First-principles data

Compound  Symmetry  System  Functional  Remark  Average volume per atom [Å^3/atom]  expt.
C1 Ge4 Pb1 Si4  Imm2  biaxially strained by +2% in the (001) plane  r2SCAN  -  21.0  -
ordered K0.5Na0.5Br  P-3m1  -  LDA  -  28.5  -
Al2 Co3 Ni1  Amm2  -  PBEsol  -  11.2  -
fcc Ag  -  under uniaxial strain of +1.5% in the [110] direction  EAM (force field)  -  17.2  unstrained Ag (Fm-3m): volume 17.05 Å³/atom (293 K, diffraction)
Co2 Er3 Pb2 Tb5  F-43m  -  PBE  -  26.2  -
Cd1 O6 Sn5  Cmm2  -  LDA  -  16.3  -
Al4 Ba1  I4/mmm  -  PBE  -  23.8  -
ordered Mg0.5Zn0.5O  P3m1  biaxially strained by +3% in the (0001) plane  vdW-DF-C09  doubtful: it relaxed to a cell whose proportions differ from the given one's by over 8%  10.9  -